Calculated properties

compound, symmetry, system, functional, remark, result, lab value
demicheleite-(Br) (BiSBr), Pnma, -, LDA, -, volume 25.9 Å³/atom, volume = 26.00 Å³/atom (diffraction)
monoclinic Ba2CrP2O9, P21/m, -, PBE+U, -, formation energy -2.98 eV/atom, -
monoclinic PdNiSi2, P21/m, -, revPBE, -, density of states within about 0.4 eV of the Fermi level 0.285 states/eV per atom, -
monoclinic Hf2Sn2S7Te, Cm, -, HSE06, -, calculated band gap 0.55 eV, -
orthorhombic S, Pbam, +2% uniaxial strain parallel to [001], PBE+D3(BJ), -, lattice constant c 2.576 Å; density 2.542 g/cm³; mean distance to the nearest neighbour 2.012 Å; shortest distance from S to its first shell of neighbours 2.012 Å; longest distance from S to its first shell of neighbours 2.012 Å; mean transverse strain -0.218 %, "unstrained S (S8 molecular solid, Fddd): density = 2.07 g/cm³ (298 K)"
monoclinic ordered Ga0.25Al0.75N, Cm, (001) plane strained biaxially by -0.75%, PBEsol, -, calculated smallest direct gap 3.519 eV, "Ga0.25Al0.75N (alloy, P63mc): band gap = 5.2 eV (film, doped, 295 K, photoluminescence)"
TiSnSi2O8, P3, at 4 GPa, LAK, -, hole mass (harmonic mean over directions) 2.587 m_e, -
rhombohedral Bi, -, -, r2SCAN, -, volume 36.7 Å³/atom, "volume = 35.07 Å³/atom (78 K, diffraction)"
rhombohedral NaNbN2, R-3m, "+2% [1-100] uniaxial strain, lateral dimensions fixed", r2SCAN, -, "energy relative to the unstrained cell 5.916 meV/atom; uniaxial stress, positive in tension 8.058 GPa", -
orthorhombic ordered Nb0.25Ta0.75Si, Pmmm, -, PET-OMat-S (machine-learned potential), -, lowest optical phonon at the zone centre (negative if imaginary) -93.75 cm⁻¹, -
Co3SeSn2O, R3m, -, PBEsol, -, density of states within about 0.2 eV of the Fermi level 0.455 states/eV per atom; spin polarisation near the Fermi level 64.25 %; largest spin moment on one atom 0.348 μB, -
Pt2Cu3Al5, P4/mmm, +1.5% biaxial strain in the (001) plane, PBE, -, lattice constant a 3.190 Å; lattice constant c 13.92 Å; density 8.390 g/cm³; mean distance to the nearest neighbour 2.635 Å; shortest distance from Pt to its first shell of neighbours 2.645 Å; longest distance from Pt to its first shell of neighbours 3.190 Å, -
hexagonal ZnS, P63/mmc, -, r2SCAN, -, energy relative to the P63mc structure 339.5 meV/atom, -
YAg2, I4/mmm, -, MACE-MPA-0 (machine-learned potential), -, volume 21.8 Å³/atom, -
trigonal TaNbCN, P3m1, (0001) plane strained biaxially by +1%, PET-OMat-S (machine-learned potential), -, volume 11.2 Å³/atom, -
tetragonal In2GaP3, I-4m2, -, rSCAN, doubtful: it includes the strain energy of another functional's geometry, formation energy -0.40 eV/atom, -
tetragonal TaVO5, I4mm, -, PBE, -, density 4.243 g/cm³; mean distance to the nearest neighbour 1.817 Å; lattice constant a 5.144 Å; lattice constant c 9.227 Å; mean distance from the V site to its 5 nearest neighbours 1.811 Å, -
hexagonal LaTiAl4, P6/mmm, +1.5% uniaxial strain parallel to [11-20], PBEsol, -, "density of states within about 0.2 eV of the Fermi level 0.624 states/eV per atom; energy relative to the unstrained cell 1.903 meV/atom; uniaxial stress, positive in tension 2.049 GPa", -
CoNi3Al4, Im-3m, +0.5% biaxial strain in the (001) plane, PBEsol, -, volume 11.7 Å³/atom, -
tetragonal CaCu2O4, I41/a, (001) plane strained biaxially by -3%, GLLB-SC, -, calculated smallest direct gap 1.572 eV, -
GeBi2Te4, -, "isolated sheet, biaxially strained in plane by +3%", r2SCAN, doubtful, electron affinity 5.38 eV, -
CoNiSi4, P4/mmm, -, PBEsol, -, "density of states within about 0.2 eV of the Fermi level 0.178 states/eV per atom; Drude plasma energy (mean over directions) 5.668 eV; Drude plasma energy (in the basal plane) 5.792 eV; Drude plasma energy (along c) 5.412 eV; resistivity times mean free path, ρλ (mean over directions) 14.47 10⁻¹⁶ Ω m²; resistivity times mean free path, ρλ (in the basal plane) 13.95 10⁻¹⁶ Ω m²", -
tetragonal Mn2FeNi9, P4/mmm, -, r²SCAN+rVV10, doubtful: it includes the strain energy of another functional's geometry, formation energy -0.19 eV/atom, -
rhombohedral KLuS2, R-3m, -, PBEsol, -, calculated band gap 2.10 eV, "optical gap = 4.03 eV (at room temperature, by photoluminescence excitation, on Eu-doped single-crystalline platelets)"